Calculations on LiBi4Sb4InTe14 (space group P2/m) with PBE+D3(BJ) yield a volume per atom of 31.4 Å^3/atom. Calculations on a (11-20) slab of In2PSb (space group P3m1) (6.6 Å film) with GGA-PBE yield a CBM depth below vacuum of 4.32 eV. With PBE+D3(BJ), we obtain for Ta2Se5 (tantalum selenide) (space group Pmmn) a formation energy per atom of -0.33 eV per atom. With PW91, we obtain for a (11-20) slab of InGaPSb (space group R3m) (8.4 Å film) a CBM depth below vacuum of 3.80 eV. Calculations on a (1 1 0) slab of InAl2N3 (indium aluminum nitride) (space group Cmc21) (9.8 Å film) with PBE0@PBE yield an ionization energy of 6.61 eV. Calculations on a (11-20) slab of wurtzite zinc sulphide (space group P63mc) (5.8 Å film) with GGA-PBEsol yield an ionization energy of 6.28 eV. In the lab, ZnS (phase not stated) shows an ionisation energy of 7.5 eV. Calculations on Ni substituting for Zn (site 2 of 2) in MgZn2O3 (space group Cmc21) (1 in 8) with HSE (remark: doubtful) yield a calculated widest gap in the density of states around E_F of 2.576 eV. Measurements on MgZn2O3 (alloy, P63mc) find a band gap of 3.99 eV (film, optical transmission). Calculations on neutral S_Se (site 3 of 3) in Pt4S4Se3Te (space group P1) (24-atom cell) with rev-vdW-DF2 yield a mean radial displacement of the defect's first coordination shell (positive outward) of -0.037 Å and a largest displacement magnitude among host-lattice atoms of 0.093 Å. Calculations on a (10-10) slab of 4H-zinc selenide (3.4 Å film) with HSE06@PBE yield a calculated direct gap E_g,dir of 3.168 eV. In the lab, bulk ZnSe (F-43m) shows a band gap of 2.67 eV (300 K, direct). Calculations on a nanosheet of SnPtS4 (tin platinum sulfide) with WC yield a CBM depth below vacuum of 4.77 eV. Calculations on a neutral Nb vacancy in Nb2CN (space group R-3m) (28-atom cell) with GGA-PBEsol yield a mean radial displacement of the defect's first coordination shell (positive outward) of 0.041 Å and a largest displacement magnitude among host-lattice atoms of 0.144 Å. With vdW-DF-C09, we obtain for Zn substituting for Mg in orthorhombic MgSiN2 (space group Pna21) (1 in 8) (remark: doubtful: it includes the strain energy of another functional's geometry) a substitutional energy of 1.53 eV. Calculations on a (0 1 0) slab of titanium monosilicide (TiSi) (space group Cmmm) (10.3 Å film) with DFT-LDA yield a DOS within ~0.2 eV of E_F of 0.770 states/eV per atom. With r²SCAN, we obtain for Ge_Ga in In3GaTe4 (indium gallium telluride) (space group I-42m) (1 in 4) a unit-cell edge length a of 8.556 Å, a unit cell dimension c of 7.034 Å, an average distance from the impurity site to the 4 nearest atoms of 2.737 Å and a relative change in volume per atom of -0.058 %. With r²SCAN, we obtain for a (0 0 1) slab of tetragonal CuZr2 (16.6 Å film) a workfunction of 3.79 eV. Calculations on a sheet of InGaSeTe (space group P3m1) (3 layers) with PBE+D3(BJ) (remark: doubtful) yield an ionization energy of 5.32 eV. With rSCAN, we obtain for Nb2MoSi6 (niobium molybdenum silicide) (space group C222) a DOS within ~0.4 eV of E_F of 0.294 states/eV per atom. Calculations on neutral Sn_Si (site 1 of 2) in SnSi6Ge7 (space group R3) (28-atom cell, from the pure elements) with PET-OMat-S (machine-learned potential) yield a defect formation enthalpy ΔH_f of 0.27 eV. Calculations on a (1 0 0) slab of ZrPtSi2 (zirconium platinum silicide) (space group Pmn21) (8.1 Å film) with optB86b-vdW yield a DOS within ~0.2 eV of E_F of 0.387 states/eV per atom. Calculations on orthorhombic tridymite (SiO2) (space group C2221) with PBEsol+D3 yield a calculated bandgap energy of 6.20 eV. In experiments on SiO2 (amorphous, fused silica), the band gap is 9.0 eV (298 K). Calculations on a (1 0 0) slab of CdHgZnTe3 (cadmium mercury zinc telluride) (space group Imm2) (6.7 Å film) with DFT-LDA yield a CBM depth below vacuum of 4.01 eV. With PBE+D3(BJ), we obtain for a nanosheet of vanadium diselenide (VSe2) (space group P-3m1) (2 layers) a magnetic moment per atom of 0.14 μ_B/atom. Calculations on a (0 1 0) slab of TaNbP2 (tantalum niobium phosphide) (space group Imm2) (8.4 Å film) with PET-MAD-S 1.6 (machine-learned potential) yield a surface energy γ of 2.81 J/m^2. Calculations on bcc molybdenum with r²SCAN+D3(BJ)-ATM+SOC yield a volume per atom of 15.5 Å^3/atom. Experimentally, it has a volume of 15.57 Å³/atom (diffraction). Calculations on a (10-10) slab of L11 NiCu (5.8 Å film) with GGA-PBE yield a workfunction of 4.71 eV. Calculations on hexagonal Na3Sb (space group P63/mmc) with GGA-PBEsol yield a hole effective mass m_h* harmonically averaged over directions of 0.191 m0. With GGA-PBEsol, we obtain for a (10-10) slab of Cr-Fe compound CrFe2 (space group P-3m1) (3.4 Å film) (remark: doubtful) a surface energy γ of 3.31 J/m^2. With DFT-LDA, we obtain for Na3In (space group Fm-3m) a K_0 of 17 GPa. Calculations on N_C (site 1 of 4) in GeSi3C4 (space group P3m1) (1 in 16) with DFT-LDA (remark: doubtful: it includes the strain energy of another functional's geometry) yield a substitutional energy of -0.50 eV. With DFT-LDA, we obtain for neutral Hf_Nb in HfTaNbC3 (hafnium tantalum niobium carbide) (space group P3m1) (24-atom cell) a DOS within ~0.4 eV of E_F of 0.283 states/eV per atom. With r²SCAN, we obtain for the W-Mo compound W5Mo2 (space group Fmmm) a DOS within ~0.2 eV of E_F of 0.469 states/eV per atom. With revPBE, we obtain for a (1 1 0) slab of B2 NiMn (6.1 Å film) a DOS within ~0.2 eV of E_F of 0.715 states/eV per atom, a spin polarization near E_F of -21.79 % and a highest spin moment of any atom of 3.880 Bohr magnetons.